Calculated properties

| formula | space group | system | observed | theory | remark | result |
|---|---|---|---|---|---|---|
| HgKRbO2 | Cmcm, no. 63 | - | - | MACE-MPA-0 (machine-learned potential) | - | vt (polycrystal) 1.704 km/s; elastic Debye temperature θD 195.5 K |
| Ti6C5N (010) | C2/m, no. 12 | slab thickness = 4.5 Å | - | r²SCAN | doubtful: it includes the strain energy of another functional's geometry | γ_surf 4.09 J/m^2 |
| monoclinic gallium(III) oxide (100) | - | slab thickness = 11.9 Å | - | GGA-PBE | doubtful: it includes the strain energy of another functional's geometry | γ_surf 0.43 J/m^2 |
| gallium(II) sulfide (GaS) | R-3m, no. 166 | two-dimensional structure, N = 2 layers | GaS (P63/mmc): ionisation energy = 6.5 eV (ultraviolet photoemission in ultrahigh vacuum) | r²SCAN | - | ionization energy 6.18 eV |
| α-ZrSi | Pnma | (001) surface, 7.9 Å film | - | r2SCAN+rVV10 | - | mean density of states in a window of roughly ±0.2 eV centred on EF 0.835 states/eV per atom |
| Ga3In2N5 | C2, no. 5 | - | - | PET-MAD-S 1.6 (machine-learned potential) | - | vt (polycrystal) 3.559 km/s; elastic Debye temperature θD 503.6 K |
| Ti2Zr4HfN7 | Cm, no. 8 | carbon substitutional on nitrogen (C_N) (next to 1 Hf, 2 Ti and 3 Zr), 14.3% C-doped | - | rSCAN | - | mean density of states in a window of roughly ±0.4 eV centred on EF 0.339 states/eV per atom |
| Mo2SSe3 | P-6m2, no. 187 | iodine substitutional on selenium (I_Se) (site 1 of 3), 5.56% I-doped | - | LDA | doubtful | net spin magnetisation per cell 0.000 Bohr magnetons; max. atomic spin moment ms 0.000 Bohr magnetons |